Crystal  Symmetry  Functional  Result  experiment
hexagonal ZrMn<sub>6</sub>Ge<sub>6</sub>  P6/mmm, #191  r2SCAN  V/N 14.1 Å^3/atom  volume = 14.27 Å³/atom (diffraction)
orthorhombic Mn<sub>6</sub>Co<sub>5</sub>Zn  Cmmm, #65  r2SCAN  net magnetic moment μ 2.24 Bohr magnetons per atom  -